With LDA, we obtain for a substitutional Bi impurity at the S site (Bi(S)) in a sheet of TaS2 (site fraction 1/24) a N(E) within ~0.4 eV of EF of 0.369 states/eV per atom.
With HSE06, we obtain for the (11-20) surface plane of ScSb (No. 194) (thickness t = 8.2 Å) (remark: doubtful: this k-mesh is coarse for a metal) a CBM depth below vacuum of 4.22 eV.
Calculations on a substitutional As impurity at the S site (As(S)) (next to 2 Al) in AcAlS3 (No. 12) (site fraction 1/18) with r²SCAN yield a unit cell dimension a of 12.21 Å, a b-axis lattice constant of 8.988 Å, a length of lattice vector c of 4.534 Å, a mean dopant-site bond length (CN = 2) of 2.418 Å and a volume change per atom of 0.962 %.
With HSE06+D3, we obtain for a nanosheet of ordered GaTe0.5S0.5 (No. 12) (thickness 1 layer) a calculated minimum direct band gap of 2.200 eV.
As measured, CuHgSI (Pna21) has a volume of 26.18 Å³/atom (diffraction). With PET-MAD-S 1.6 (machine-learned potential), we obtain for CuHgSI (Pna21) a V/N of 26.5 Å³ per atom.
With r²SCAN, we obtain for the (001) surface plane of LuTaO4 (No. 12) (thickness t = 13.4 Å) a specific surface energy of 1.29 J m⁻².
Calculations on a substitutional Nb impurity at the Ti site (Nb(Ti)) (site 2 of 3) in MgTi5Ni6 (No. 12) (site fraction 1/10) with PET-MAD-S 1.6 (machine-learned potential) yield a substitutional energy of 0.74 eV.
Calculations on ZnInGeAs3 (No. 8) with PBEsol yield a θD from the mean sound velocity of 282.3 K.
Calculations on a substitutional Cd impurity at the Ga site (Cd(Ga)) (next to 3 As and 1 P) in ordered Ga0.75Al0.25P0.25As0.75 (No. 25) (site fraction 1/12) with PET-OMAD-S (machine-learned potential) yield a substitutional energy of 0.98 eV.
With PET-OMat-S (machine-learned potential), we obtain for Pt4Ni3PdGe4 (No. 121) an arithmetic mean of the Voigt and Reuss shear moduli of 23.06 GPa, a Hill-averaged Young's modulus of 66.29 GPa, a highest Gamma-point phonon wavenumber of the calculated cell of 290.3 cm-1, a mixing energy relative to PtNiGe and PtPdGe in the P4/nmm structure of 10.97 meV atom⁻¹ and a Poisson's ratio νH in the Hill approximation of 0.438.
Calculations on Mg2YAs2 (No. 164) with PET-MAD-S 1.6 (machine-learned potential) yield a minimum optical phonon frequency ω_min at the Γ point (imaginary modes negative) of 123.0 cm-1.
With PBEsol, we obtain for Mg6Y2Zr (No. 191) a N(E) within ~0.4 eV of EF of 0.854 states/eV per atom.